In the lab, unstrained SiC (R3m) shows a volume of 10.35 Å³/atom (diffraction). Calculations on 4H-SiC (P63mc) (+4.5% biaxial strain in the (0001) plane) with Vashishta (force field) yield a volume of 10.9 Å³/atom.
Calculations on CdZn2O3 (Cm) (under uniaxial strain of +3% in the [100] direction) with DFT (PBEsol) yield a lattice constant a of 12.53 Å, a lattice constant b of 3.302 Å, a lattice constant c of 7.963 Å, a density of 6.066 g/cm³, a mean distance to the nearest neighbour of 2.007 Å and a shortest distance from Zn to its first shell of neighbours of 1.952 Å.
Calculations on VSeTe (P-6m2) with rev-vdW-DF2 yield a volume of 22.4 Å³/atom.
With DFT (PBE), we obtain for Si2N2O (Cmc21) (+2% uniaxial strain along [100], other dimensions held) an energy relative to the unstrained cell of 4.553 meV/atom and a uniaxial stress, positive in tension of 6.297 GPa.
With PET-OMAD-S (machine-learned potential), we obtain for Sn3Ge3Si4 (Imm2) a lowest optical phonon at the zone centre (negative if imaginary) of 49.08 cm⁻¹.
Calculations on HfZrSi2O8 (I-4m2) (pressurized to 6 GPa) with HSE06@PBE yield a theoretical band gap of 7.11 eV.
With r2SCAN+D3(BJ), we obtain for CuBr2 (C2/m) (-1.6% (001) biaxial strain) a longest distance from Br to its first shell of neighbours of 2.401 Å and a strain normal to the (001) plane of 1.228 %.
As measured, unstrained ScAlO3 (perovskite, Pnma) has a density of 4.28 g/cm³. With DFT (PBEsol), we obtain for ScAlO3 (Cm) (under uniaxial strain of -1.2% in the [001] direction) a lattice constant a of 12.61 Å, a lattice constant b of 3.111 Å, a lattice constant c of 5.843 Å, a density of 3.598 g/cm³, a mean distance to the nearest neighbour of 1.862 Å and a shortest distance from O to its first shell of neighbours of 1.794 Å.
Calculations on HfSiC2 (P3m1) (ordered, space group P3m1, 25% unlike pairs) with HSE06@PBE yield a theoretical band gap of 1.88 eV.
With DFT (PBE), we obtain for PbZnSe2 (R-3m) (remark: doubtful) a density of states within about 0.2 eV of the Fermi level of 0.048 states/eV per atom.
In experiments on CuCrS2 (R-3m), a = 3.482, c = 18.686 Å (rhombohedral). Calculations on CuCrS2 (R-3m) with DFT (PBEsol) yield a lattice constant a of 3.466 Å, a lattice constant c of 20.29 Å, a density of 4.240 g/cm³ and a mean distance to the nearest neighbour of 2.183 Å.
Calculations on YLuSi2O7 (C2) with DFT (PBE) yield a hole mass (harmonic mean over directions) of 2.513 m_e.
With DFT-LDA, we obtain for Ni3Cu4 (C2/m) (+1.5% uniaxial strain along [010]) a theoretical band gap of 0.00 eV.
With DFT (PBE), we obtain for HfTi2SiO8 (Pmmm) (pressurized to 7.5 GPa) a volume of 10.3 Å³/atom.
Calculations on a nanosheet of ZnO (biaxial strain ε∥ = +0.75%) with r2SCAN meta-GGA yield an energy relative to the unstrained cell of 2.742 meV/atom and a mean in-plane stress, positive in tension of 1.410 N/m.
As measured, GaAs (F-43m) has a = 5.653 Å (zincblende, table headed low temperature) and a density of 5.317 g/cm³ (zinc-blende, X-ray density from lattice constant). With DFT (PBE), we obtain for zinc-blende GaAs a lattice constant a of 5.746 Å, a density of 5.065 g/cm³, a mean distance to the nearest neighbour of 2.488 Å and a shortest distance from Ga to another atom of 2.488 Å.
Measurements on BaTiO3 (P4mm) find an electron mass of 6.5 m_e (n-type). With PBEsol+U, we obtain for cubic BaTiO3 (Pm-3m) (+3% biaxial strain in the (001) plane, other dimensions held) a mean electron effective mass of 0.65 m_e.
With DFT (PBEsol), we obtain for GeO2 (P6422) (remark: doubtful) a mean distance to the nearest neighbour of 1.754 Å, a lattice constant c of 5.941 Å and a mean distance from the Ge site to its 4 nearest neighbours of 1.754 Å.
Measurements on GeS (Pnma) find a band gap of 1.65 eV (orthorhombic, direct). Calculations on orthorhombic GeS (Pnma) with HSE06 hybrid DFT yield a theoretical band gap of 1.96 eV.
With DFT (PBE), we obtain for Sc2TaBiN4 (P-6m2) (+3% strain along the [1-100] axis, no transverse cell relaxation) a density of states within about 0.2 eV of the Fermi level of 0.277 states/eV per atom, an energy relative to the unstrained cell of 11.62 meV/atom and a uniaxial stress, positive in tension of 9.923 GPa.
Calculations on SbVAs2F2 (P-6m2) (-3% biaxial strain in the (0001) plane) with PBE+D3(BJ) yield a volume of 15.8 Å³/atom.
With DFT (PBEsol), we obtain for PtCu6 (R-3m) (-1% (0001) biaxial strain) a density of states within about 0.2 eV of the Fermi level of 0.324 states/eV per atom, an energy relative to the unstrained cell of 2.822 meV/atom and a mean in-plane stress, positive in tension of -3.695 GPa.
Experimentally, Ba2CaWO6 (I4/m) has a volume of 14.76 Å³/atom (diffraction). Calculations on Ba2CaWO6 (I4/m) with PET-MAD-S 1.6 (machine-learned potential) yield a volume of 14.8 Å³/atom.
With optB88-vdW, we obtain for Ag3Sb (Pmm2) (+2% uniaxial strain along [001]) (remark: doubtful) an energy relative to the unstrained cell of 1.133 meV/atom.